Computed values

Q: What does optB88-vdW give for a 2D slab of ordered W0.5Mo0.5Se2 (Pmma, orthorhombic) (1 layer)?
A: The ionization potential (IP) is 5.36 eV.

Task: estimate the r²SCAN+D3(BJ) result for a 2D slab of CdTeMoO6 (P-42_1m, tetragonal) (2 layers).
Answer: ionization potential (IP) 8.30 eV

Q: What does PBE give for the (11-20) surface plane of GaAlAsBi (R3m, rhombohedral) (4.3 Å film)?
A: The ionization potential (IP) is 4.92 eV.

Task: estimate the LDA+SOC result for a 2D slab of ordered In0.5Ga0.5Se (P6_3mc, hexagonal) (1 layer) (remark: doubtful).
Answer: ionization potential (IP) 6.14 eV

Q: What does PBEsol give for a (001) slab of NaCl (about 14 Å thick, with K for the outermost Na)?
A: The ionization potential (IP) is 5.57 eV.

Q: What does PBEsol give for the (1 0 0) surface plane of rutile GeO2 (8.9 Å film)?
A: The ionization potential (IP) is 8.41 eV.

Task: estimate the rev-vdW-DF2 result for a sheet of orthorhombic GeS (Pnma) (2 layers).
Answer: ionization potential (IP) 5.11 eV
When GeS (orthorhombic (GeS-type, Pnma)) is measured, the ionisation energy is 5.7 eV (photoemission).

Task: estimate the PBEsol result for the (010) surface of HfZrO4 (P21/m) (3.6 Å film).
Answer: ionization potential (IP) 6.14 eV

Task: estimate the SCAN result for a 2D slab of BN (P-6m2, hexagonal) (2 layers) (remark: doubtful).
Answer: ionization potential (IP) 6.11 eV

Task: estimate the LDA result for the (11-20) surface plane of ordered Sn0.25Si0.25Ge0.5 (R3m, rhombohedral) (8.4 Å film, hydrogen-capped).
Answer: ionization potential (IP) 4.70 eV

Task: estimate the PW91 result for a (11-20) slab of ordered Sc0.5In0.5N (about 7 Å thick, with Y for the outermost Sc).
Answer: ionization potential (IP) 4.20 eV

Task: estimate the LAK result for the (11-20) surface plane of Ag2LiCl2Br (P3m1, trigonal) (5.8 Å film).
Answer: ionization potential (IP) 6.67 eV